Computed values

PbSiGe2 (Cm, monoclinic) was studied in PBE, where its density of states within about 0.4 eV of the Fermi level equals 0.181 states/eV per atom.
Within PET-OMAD-S (machine-learned potential), ZnSiN2 (P3m1, trigonal) (+1.2% biaxial strain in the (0001) plane) is found to have an energy relative to the unstrained cell of 3.844 meV/atom and a mean in-plane stress, positive in tension of 4.915 GPa.
A 2D form of ordered MoS1.5Se0.5 was studied in LDA, where its hole mass (harmonic mean over directions) equals 0.609 m_e.
ordered In0.125Sc0.625Al0.25N (I-4m2, tetragonal) was studied in PBEsol, where its volume equals 13.4 Å³/atom.
MoPt2-type Pt2V was studied in PBEsol, where its density equals 17.24 g/cm³, its mean distance to the nearest neighbour equals 2.673 Å, its lattice constant a equals 2.706 Å, its lattice constant b equals 3.784 Å, its lattice constant c equals 8.300 Å and its mean distance from the Pt site to its 12 nearest neighbours equals 2.721 Å. Experimentally, Pt2V (Immm) has a = 2.73, b = 3.8, c = 8.323 Å (diffraction, on the paper's own axes).
Within PBE, ordered K0.5Na0.5Fe2As2 (Cmmm, orthorhombic) (spins alternating (001) planes) is found to have a density of states within about 0.2 eV of the Fermi level of 0.727 states/eV per atom, a spin polarisation near the Fermi level of -65.14 %, a largest spin moment on one atom of 1.750 μB and an energy relative to the ferromagnetic start of -13.89 meV per Fe atom.
Within r2SCAN, InGa2SbBi2 (P3m1, trigonal) is found to have a volume of 33.1 Å³/atom.
Co7MgO8 (P3m1, trigonal) was studied in SevenNet-0 (machine-learned potential) (remark: not the ground state; without LO-TO splitting), where its top optical phonon equals 499 cm-1.
Within MACE-MPA-0 (machine-learned potential), Au2PbSnS5 (P3m1) (remark: doubtful: it includes the strain energy of another functional's geometry) is found to have an energy of formation of -0.07 eV/atom.
Within PBE, Ga2AgS4 (I4/mmm, tetragonal) is found to have a volume of 22.5 Å³/atom.
L11 CoPt (R-3m) (-4.5% uniaxial strain along [0001], other dimensions held) was studied in MEAM (force field), where its energy relative to the unstrained cell equals 32.51 meV/atom and its uniaxial stress, positive in tension equals -17.75 GPa.
Within SCAN, ordered In0.25Ga0.75N (P3m1, trigonal) is found to have a calculated band gap of 0.60 eV. Measurements on In0.25Ga0.75N (alloy, P63mc) find a band gap of 2.55 eV (film, 105 nm, 295 K, optical transmission).